Formula  Space group  System  Theory  Remark  Result  experiment
Br3ClCr2I2  -  nanosheet, -0.5% in-plane biaxial strain  PBE  doubtful  electron affinity 4.86 eV  -
AlB3Sb4  No. 215  +4.5% shear, axes [001] and [110]  GW (G₀W₀@PBEsol)  doubtful: the step to a band edge, which was taken from another method's bands, may not hold here  computed band gap 0.00 eV  -
In (indium)  No. 221  -  PBE  -  density of states within about 0.2 eV of the Fermi level 0.567 states/eV per atom; mean Fermi velocity 12.90 10⁵ m/s  -
FeB-type titanium monosilicide  No. 62  -  PET-MAD-S 1.6 (machine-learned potential)  -  bulk modulus 137 GPa  -
Bi2Se2Te  -  nanosheet  rSCAN  doubtful  ionization potential 6.25 eV  -
HfO8Si3  No. 42  external pressure of 6 GPa  PBEsol  -  lattice constant a 5.405 Å; lattice constant b 12.77 Å; lattice constant c 13.44 Å; density 2.799 g/cm³; mean distance to the nearest neighbour 1.619 Å; shortest distance from Si to its first shell of neighbours 1.590 Å  -
In3KP4Sr  No. 215  -  GW (G₀W₀@PBE)  -  computed smallest direct gap 0.699 eV  -
AlIn4P3Sb2  No. 8  -  PET-OMat-S (machine-learned potential)  -  volume 28.7 Å³ per atom  -
Cu2MgSnS4 (copper magnesium tin sulfide)  No. 164  external pressure of 2 GPa  PBE  -  change in volume -4.902 %  -
BaLaNaO6Te  No. 216  -  r2SCAN+D4  -  computed smallest direct gap 3.704 eV  -
B4 magnesium oxide  -  under biaxial strain of +1% in the (11-20) plane  PBEsol  without LO-TO splitting  highest zone-center phonon frequency 521 cm⁻¹  unstrained MgO (rocksalt, Fm-3m): highest zone-centre phonon 401 cm⁻¹ (powder, IR absorption)
Al2InN8Sc4Y  No. 8  -  PBE  -  hole mass (harmonic mean over directions) 2.515 m_e  -
Mn2P2S3Se3  Cm  -1.5% biaxial strain in the (001) plane, other dimensions held  LDA+U  -  largest spin moment on one atom 4.271 μB  unstrained MnPS1.5Se1.5 (alloy, layered rhombohedral, MnPSe3 type, R-3): ordered moment 4.37 μB (for Mn, 15 K, neutron magnetic PDF)
Mo5Nb2Ti  No. 8  under biaxial strain of -1.6% in the (001) plane  PBE  -  density of states within about 0.2 eV of the Fermi level 0.669 states/eV per atom; energy relative to the unstrained cell 10.11 meV/atom; mean in-plane stress, positive in tension -5.877 GPa  -
BiMn2O6Sc  No. 146  under biaxial strain of -2.4% in the (0001) plane  HSE06  -  net magnetic moment 0.80 μB per atom  -
Pb2ZrTiO6 (PZT 50/50)  No. 123  -  PBE  -  formation energy -2.37 eV per atom  -
NbSe4V  No. 187  -  TPSS  -  computed band gap 0.00 eV  -
WReSe2Te2  P3m1  -  vdW-DF2  doubtful: it includes the strain energy of another functional's geometry  formation energy 0.15 eV per atom  -
KTlBr2  P-3m1  -  PBE  -  volume 38.2 Å³ per atom  -
As3B4Sb  No. 215  -  PBEsol  -  bulk modulus 129 GPa  -
Mg3Sr  No. 194  under biaxial strain of +0.75% in the (0001) plane  r2SCAN  -  density of states within about 0.2 eV of the Fermi level 0.646 states/eV per atom; mean in-plane stress, positive in tension 0.302 GPa  -
As2Ni6P  No. 174  -  LDA  -  computed band gap 0.00 eV  -
C5Hf2Ta3  No. 12  -3% uniaxial deformation along [010]  PBE  -  volume 11.5 Å³ per atom  -
BaGaGeH  No. 156  -  PBE  without LO-TO splitting  highest zone-center phonon frequency 1094 cm⁻¹  -
L10 PdPt  No. 123  under biaxial strain of +1.5% in the (001) plane  LDA  -  density of states within about 0.2 eV of the Fermi level 1.881 states/eV per atom; mean Fermi velocity 3.249 10⁵ m/s  -
Ni2PtSi4Zr  No. 6  -  TPSS  doubtful: it includes the strain energy of another functional's geometry  formation energy -0.48 eV per atom  -
HgSeTeZn  No. 156  -  WC  -  bulk modulus 54 GPa  -
TiP (titanium phosphide)  No. 225  initial space group C2/m  MACE-MPA-0 (machine-learned potential)  -  formation energy -1.14 eV per atom  TiP (hexagonal, P63/mmc): formation enthalpy -283 kJ/mol (298 K)
RuPb2SbO6  P4/mmm  at 4 GPa  PBE  -  density of states within about 0.2 eV of the Fermi level 0.344 states/eV per atom  -
β-tin  -  under biaxial strain of -1% in the (001) plane  PET-MAD-S 1.6 (machine-learned potential)  -  energy relative to the unstrained cell 1.791 meV/atom; mean in-plane stress, positive in tension -1.061 GPa  -
Pb2Pd  I4/mmm  -  PBE+D3(BJ)  doubtful: differences from other cells or methods may come from unequal k-meshes, smearings or other settings; without LO-TO splitting  highest zone-center phonon frequency 104 cm⁻¹  -
Pt2Si3  No. 194  under biaxial strain of -0.8% in the (0001) plane  PBE  -  density of states within about 0.2 eV of the Fermi level 0.307 states/eV per atom; energy relative to the unstrained cell 2.113 meV/atom; mean in-plane stress, positive in tension -2.603 GPa  -